DFT results

PET-OMat-S (machine-learned potential) predicts that GaAlO3 [R3c] has a cell volume per atom of 9 A^3/atom.

MS2 predicts that V₃O₄ [Fd3̄m] (+2.4% biaxial strain in the (001) plane) has a cell volume per atom of 11 A^3/atom.

PBE predicts that ScTi4TaGa8 [C2/m] has a cell volume per atom of 17 A^3/atom.

PBEsol predicts that TiCr₃O₆ [R3] (+2% uniaxial strain along [1-100]) has a cell volume per atom of 10 A^3/atom.

MACE-MPA-0 (machine-learned potential) gives Zn3CdSnSiO8 [R3m] a cell volume per atom of 12 A^3/atom.

r2SCAN predicts that Pt₃CoGeSi₃ [Pm] (-0.5% biaxial strain in the (001) plane) has a cell volume per atom of 14 A^3/atom.

PBE gives ordered W₀.₆Mo₀.₄ [Fmmm] a cell volume per atom of 16 A^3/atom.

PBE gives ordered TiSi₀.₅Ge₁.₅ [P3m1] a cell volume per atom of 20 A^3/atom.

r2SCAN+D3(BJ) predicts that ordered MoSe₁.₇₅Te₀.₂₅ [Cm] (+2% uniaxial strain along [001]) has a cell volume per atom of 21 A^3/atom.

PBEsol predicts that Ni3Cd3S4 [Pm] has a cell volume per atom of 19 A^3/atom.

r2SCAN predicts that CuMnO₂ [P1̄] (at 3 GPa) has a cell volume per atom of 11 A^3/atom. In experiments on CuMnO2 (C2/m) at ambient pressure, the volume is 11.38 Å³/atom (diffraction).

PBEsol gives Mn₂FeCo [Pmm2] (-2% uniaxial strain along [001]) (remark: doubtful) a cell volume per atom of 10 A^3/atom.

r2SCAN gives Ta₃N₅ [Imm2] (+3% biaxial strain in the (001) plane) a cell volume per atom of 12 A^3/atom. In experiments on unstrained Ta3N5 (Cmcm), the volume is 12.82 Å³/atom (diffraction).

PBE gives GaBP₂ [R3m] a cell volume per atom of 16 A^3/atom.

PET-MAD-S 1.6 (machine-learned potential) gives LiSbTe₂ [R3m] a cell volume per atom of 36 A^3/atom.

GFN1-xTB (tight binding) gives SiGe [Imm2] a cell volume per atom of 24 A^3/atom.

PET-MAD-S 1.6 (machine-learned potential) predicts that TiRuCN [R3m] has a cell volume per atom of 10 A^3/atom.

r2SCAN gives rock-salt SnTe a cell volume per atom of 32 A^3/atom. In experiments on SnTe (Fm-3m), the volume is 31.55 Å³/atom (diffraction).

PBEsol gives Ru₃Pt [Pmm2] (+0.8% uniaxial strain along [010]) a cell volume per atom of 14 A^3/atom.

SevenNet-0 (machine-learned potential) gives petedunnite (CaZnSi₂O₆) [C2/c] a cell volume per atom of 12 A^3/atom. Measurements on it find a volume of 11.10 Å³/atom (298 K, diffraction).

LDA gives ordered Zr₀.₅Ti₀.₅Ge [P6̄m2] (started as P3m1) a cell volume per atom of 18 A^3/atom.

r2SCAN predicts that ordered Ge₀.₂₅Si₀.₇₅ [C2/m] (at 4 GPa) has a cell volume per atom of 20 A^3/atom.

r2SCAN+rVV10 gives ZnCdPbO₃ [P4mm] (at 1.5 GPa) a cell volume per atom of 15 A^3/atom.

MACE-MPA-0 (machine-learned potential) gives TaCrMoC3 [P3m1] (+1% biaxial strain in the (0001) plane) a cell volume per atom of 10 A^3/atom.

SevenNet-0 (machine-learned potential) gives Fe₄Ni [R3̄m] (at 6 GPa) a cell volume per atom of 11 A^3/atom.

LDA gives B2 YZn [Pm-3m] a cell volume per atom of 21 A^3/atom. When it is measured, the volume is 22.90 Å³/atom (diffraction).

PET-OMat-S (machine-learned potential) gives Li3Ni3AgO8 [R-3m] (at 15 GPa) a cell volume per atom of 9 A^3/atom.

optB88-vdW predicts that PtTe₂ [P3̄m1] has a cell volume per atom of 27 A^3/atom. In the lab, PtTe2 (P-3m1) shows a volume of 24.43 Å³/atom (diffraction).

PBEsol gives face-centered cubic Nb a cell volume per atom of 18 A^3/atom. When Nb (Im-3m) is measured, the volume is 17.98 Å³/atom (diffraction).

PBEsol gives Cu₄O₂SeS [P2] (-1.5% biaxial strain in the (001) plane) a cell volume per atom of 14 A^3/atom.

PET-OMat-S (machine-learned potential) gives Pt3NiGe2Si2 [Pm] (-2.4% uniaxial strain along [001]) a cell volume per atom of 15 A^3/atom.

LAK gives Au3Cu3Sn2 [R-3m] a cell volume per atom of 18 A^3/atom.